Simulation summary

According to PET-OMAD-S (machine-learned potential), ZrSi3C2Ge2 in P3m1 has a cell volume per atom of 14.9 Å³ per atom.

At the rev-vdW-DF2 level, orthorhombic NbNCl in Pmn21 shows a cell volume per atom of 18.8 Å³ per atom.

According to rigid-ion Morse (force field), tetragonal GeO2 in I41/amd has a cell volume per atom of 10.2 Å³ per atom. Experimentally, GeO2 (P42/mnm) has a volume of 9.22 Å³/atom (diffraction).

According to PBE+D3(BJ), hexagonal ReMoSe4 in P-6m2 has a cell volume per atom of 19.4 Å³ per atom.

According to DFT-LDA, CuAu-ordered GaAlAs2 in P-4m2 has a cell volume per atom of 22.4 Å³ per atom.

At the MACE-MPA-0 (machine-learned potential) level, tetragonal CuO in P42/mmc (-0.75% (001) biaxial strain) shows a cell volume per atom of 11.1 Å³ per atom. Experimentally, unstrained CuO (C2/c) has a volume of 10.11 Å³/atom (diffraction).

According to DFT (PBEsol), hexagonal SrKCO3F in P-6m2 has a cell volume per atom of 15.8 Å³ per atom. Measurements on SrKCO3F (P-6m2) find a volume of 16.07 Å³/atom (293 K, diffraction).

At the DFT (PBEsol) level, wurtzite ZnTe in P63mc shows a cell volume per atom of 27.7 Å³ per atom. In experiments on it, the volume is 27.59 Å³/atom (diffraction).